First-principles data

SnPt4S3Se7 in P3m1
functional: r2SCAN+rVV10
lattice parameter a: 3.691 Å
length of lattice vector c: 27.11 Å
ρ_calc: 8.037 g cm⁻³
nearest-neighbor distance averaged over all atoms: 2.509 Å

high-pressure clinoenstatite (magnesium metasilicate) in No. 15, (001) biaxial strain, ε = -1.5%
functional: HSE06 hybrid DFT
lattice parameter a: 9.285 Å
b: 8.720 Å
length of lattice vector c: 5.017 Å
ρ_calc: 3.357 g cm⁻³
nearest-neighbor distance averaged over all atoms: 1.693 Å
minimum distance from O to its nearest neighbors: 1.582 Å
lab value: unstrained MgSiO3 (enstatite, Pbca): density 3.18 g/cm³

InB3N4 in No. 215
functional: DFT (PBEsol)
lattice parameter a: 3.998 Å
ρ_calc: 5.284 g cm⁻³
nearest-neighbor distance averaged over all atoms: 1.705 Å

MgSiPAs in No. 24
functional: r2SCAN meta-GGA
lattice parameter a: 5.771 Å
b: 5.848 Å
length of lattice vector c: 10.44 Å
ρ_calc: 2.985 g cm⁻³
nearest-neighbor distance averaged over all atoms: 2.357 Å

MgTe (magnesium telluride) in No. 160, at p = 1 GPa
functional: r2SCAN meta-GGA
lattice parameter a: 4.534 Å
length of lattice vector c: 33.26 Å
ρ_calc: 3.835 g cm⁻³
nearest-neighbor distance averaged over all atoms: 2.774 Å
minimum distance from Te to its nearest neighbors: 2.772 Å
longest Te bond length in the first coordination shell: 2.777 Å
lab value: MgTe (hexagonal, P63mc) at ambient pressure: density 3.86 g/cm³

marcasite FeTe2 in Pnnm, at 3 GPa
functional: r2SCAN meta-GGA
lattice parameter a: 5.192 Å
b: 6.185 Å
length of lattice vector c: 3.839 Å
ρ_calc: 8.379 g cm⁻³
nearest-neighbor distance averaged over all atoms: 2.526 Å
minimum distance from Te to its nearest neighbors: 2.526 Å
lab value: FeTe2 (Pnnm) at ambient pressure: density 8.094 g/cm³ (300 K); FeTe2 (ε, oP6, Pnnm): a = 5.26 Å (on the paper's own axes)

HgMoO4 (mercury(II) molybdate) in No. 15, +0.8% strain applied along the [100] axis
functional: r2SCAN meta-GGA
remark: doubtful: two programs disagree under PBEsol
lattice parameter a: 11.37 Å
lab value: HgMoO4 (C2/c): a = 11.282, b = 6.055, c = 5.154 Å (structure determination, on the paper's own axes)

Cd4SSeTe2 in P-42m
functional: r2SCAN meta-GGA
lattice parameter a: 6.294 Å
length of lattice vector c: 6.255 Å
ρ_calc: 5.468 g cm⁻³
nearest-neighbor distance averaged over all atoms: 2.657 Å

ScPdCuGe2 (scandium palladium copper germanide) in No. 119, (001) biaxial strain, ε = -2.4%
functional: r2SCAN meta-GGA
lattice parameter a: 3.841 Å
length of lattice vector c: 10.85 Å
ρ_calc: 7.474 g cm⁻³
nearest-neighbor distance averaged over all atoms: 2.521 Å
minimum distance from Ge to its nearest neighbors: 2.368 Å
longest Ge bond length in the first coordination shell: 2.454 Å

TiGeO4 in Cmmm
functional: r2SCAN meta-GGA
lattice parameter a: 6.388 Å
b: 6.425 Å
length of lattice vector c: 2.902 Å
ρ_calc: 5.144 g cm⁻³
nearest-neighbor distance averaged over all atoms: 1.909 Å
minimum distance from O to its nearest neighbors: 1.897 Å

KHg2AlS4 (potassium mercury aluminum sulfide) in No. 23, at p = 1 GPa
functional: r2SCAN meta-GGA
lattice parameter a: 6.449 Å
b: 7.482 Å
length of lattice vector c: 8.313 Å
ρ_calc: 4.931 g cm⁻³
nearest-neighbor distance averaged over all atoms: 2.423 Å
minimum distance from Al to its nearest neighbors: 2.262 Å

eta-AuSn4 in Ccce, -1.6% biaxial strain in the (010) plane
functional: r2SCAN meta-GGA
lattice parameter a: 6.386 Å
b: 12.23 Å
length of lattice vector c: 6.429 Å
ρ_calc: 8.884 g cm⁻³
nearest-neighbor distance averaged over all atoms: 2.877 Å
minimum distance from Sn to its nearest neighbors: 2.877 Å
lab value: AuSn4 (Ccce): a = 6.547, b = 11.757, c = 6.496 Å (X-ray diffraction, on the paper's own axes); unstrained AuSn4 (η, PtSn4 type, Aea2): density 9.2 g/cm³

WC-type niobium nitride in No. 187, at p = 5 GPa
functional: r2SCAN meta-GGA
lattice parameter a: 2.937 Å
length of lattice vector c: 2.864 Å
ρ_calc: 8.295 g cm⁻³
nearest-neighbor distance averaged over all atoms: 2.220 Å
minimum distance from N to its nearest neighbors: 2.220 Å
longest N bond length in the first coordination shell: 2.220 Å
lab value: NbN (P-6m2) at ambient pressure: a = 2.94, c = 2.79 Å (diffraction); NbN (phase not stated) at ambient pressure: density 8470 kg/m³

SrHOI in No. 186, (0001) biaxial strain, ε = -1%
functional: r2SCAN meta-GGA
lattice parameter a: 4.234 Å
length of lattice vector c: 11.57 Å
ρ_calc: 4.280 g cm⁻³
nearest-neighbor distance averaged over all atoms: 1.885 Å
minimum distance from I to its nearest neighbors: 3.086 Å
longest I bond length in the first coordination shell: 3.819 Å

MgGeAsP in No. 24
functional: r2SCAN meta-GGA
lattice parameter a: 5.819 Å
b: 5.899 Å
length of lattice vector c: 10.86 Å
ρ_calc: 3.613 g cm⁻³
nearest-neighbor distance averaged over all atoms: 2.418 Å

Ga3Al2N2P3 in No. 160
functional: r2SCAN meta-GGA
lattice parameter a: 3.598 Å
length of lattice vector c: 44.38 Å
ρ_calc: 3.845 g cm⁻³
nearest-neighbor distance averaged over all atoms: 2.108 Å

WMo2S2Se4 in No. 8, +1.2% strain applied along the [010] axis
functional: r2SCAN+D3(BJ)
lattice parameter a: 15.90 Å
b: 3.300 Å
length of lattice vector c: 7.395 Å
ρ_calc: 7.048 g cm⁻³
nearest-neighbor distance averaged over all atoms: 2.467 Å
minimum distance from Se to its nearest neighbors: 2.516 Å

Ba3Ca3Bi2SbH3 in No. 155, at p = 4 GPa
functional: HSE06 hybrid DFT
lattice parameter a: 8.841 Å
length of lattice vector c: 14.01 Å
ρ_calc: 5.646 g cm⁻³
nearest-neighbor distance averaged over all atoms: 2.635 Å
minimum distance from Sb to its nearest neighbors: 2.925 Å
longest Sb bond length in the first coordination shell: 2.925 Å

Mg4Cd2TeSe5 in No. 1, +2% strain applied along the [001] axis
functional: DFT (PBEsol)
lattice parameter a: 7.434 Å
b: 7.373 Å
length of lattice vector c: 7.578 Å
ρ_calc: 4.176 g cm⁻³
nearest-neighbor distance averaged over all atoms: 2.600 Å
minimum distance from Mg to its nearest neighbors: 2.563 Å

K2AlH5 (potassium aluminum hydride) in No. 123
functional: r2SCAN meta-GGA
lattice parameter a: 5.838 Å
length of lattice vector c: 3.616 Å
ρ_calc: 1.485 g cm⁻³
nearest-neighbor distance averaged over all atoms: 1.999 Å

CaOF in No. 12
functional: r2SCAN meta-GGA
lattice parameter a: 6.399 Å
b: 3.929 Å
length of lattice vector c: 6.290 Å
ρ_calc: 3.183 g cm⁻³
nearest-neighbor distance averaged over all atoms: 2.054 Å
conventional-cell β: 97.88 degrees

Sc2SSe2 in No. 71
functional: r2SCAN meta-GGA
lattice parameter a: 3.738 Å
b: 5.402 Å
length of lattice vector c: 11.53 Å
ρ_calc: 3.994 g cm⁻³
nearest-neighbor distance averaged over all atoms: 2.633 Å
minimum distance from S to its nearest neighbors: 2.602 Å

double perovskite LiBa2ReO6
functional: HSE06 hybrid DFT
lattice parameter a: 8.118 Å
ρ_calc: 7.000 g cm⁻³
nearest-neighbor distance averaged over all atoms: 2.108 Å
lab value: a = 8.118 Å (cubic ordered perovskite)

LaAl3 (lanthanum trialuminide) in No. 59
functional: r2SCAN meta-GGA
lattice parameter a: 4.557 Å
b: 6.267 Å
length of lattice vector c: 6.219 Å
ρ_calc: 4.111 g cm⁻³
nearest-neighbor distance averaged over all atoms: 2.870 Å
lab value: LaAl3 (P63/mmc): density 4.12 g/cm³ (X-ray density)